Simulation summary

C2 N1 Ti2 W1 (P-3m1, trigonal) by DFT (r2SCAN) → formation energy -1.0 eV per atom
Heusler YPd2Bi by DFT (r2SCAN) → density 10.36 g/cm³, energy above competing phases 107 meV/atom, cohesive energy 4.41 eV/atom, states at Fermi level 0.27 per eV per atom
orthorhombic Cr2B by DFT-PBEsol → magnetic moment 0.0 μB per atom
strontium zinc aluminum silicide SrZnAl2Si (I4mm, tetragonal) by phonons alone in PBEsol, at 300 K → mean free path of electrons at 300 K 9.2 nm
Pa-Tc-Ga compound Pa3Tc3Ga8 (Immm, orthorhombic) by DFT (r2SCAN) → formation energy -0.4 eV per atom
scandium vanadium oxide ScVO4 (P-43m, cubic) by DFT (r2SCAN) (remark: without LO-TO splitting) → highest zone-center phonon 957 cm⁻¹; vs measured: ScVO4 (I41/a): highest zone-centre phonon 826.1 cm⁻¹ (powder, Raman)
technetium arsenide TcAs (P-62c, hexagonal) by DFT (r2SCAN) → density 9.01 g/cm³, energy above competing phases 146 meV/atom, cohesive energy 4.69 eV/atom, states at Fermi level 0.47 per eV per atom
potassium bromide KBr3 (Pbca, orthorhombic) by r2SCAN+rVV10 → volume 33 Å³ per atom
niobium oxide NbO2 (P21/c, monoclinic), temperature: 300 by DFT (r2SCAN) → lattice thermal conductivity in its best direction at 300 K by the Boltzmann equation in r2SCAN 11.13 W/(m K), lattice thermal conductivity in r2SCAN at 300 K in the worst direction 7.93 W/(m K), ratio of the lattice thermal conductivity in r2SCAN at 300 K in the best direction to that in the worst 1.4, mean lattice thermal conductivity with one isotope of each element at 300 K by the Boltzmann equation in r2SCAN 9.18 W/(m K), mean width of the phonons, as a share of their frequency, in r2SCAN at 300 K 1.9 %, share of the lattice thermal conductivity that is tunnelling between modes at 300 K by the Boltzmann equation in r2SCAN 5 %
CsCuMg2Te3 (Ama2) by DFT (r2SCAN) → electronic permittivity 5.81
yttrium hydride YH3 (Fm-3m, cubic) by DFT (r2SCAN) → density 4.46 g/cm³, energy above competing phases 85 meV/atom, states at Fermi level 0.07 per eV per atom; vs measured: YH3 (hexagonal close-packed): density 3.946 g/cm³ (X-ray density)
BaLa2Sn3O10 (P4/mmm) by hybrid DFT (HSE06) → formation energy -2.3 eV per atom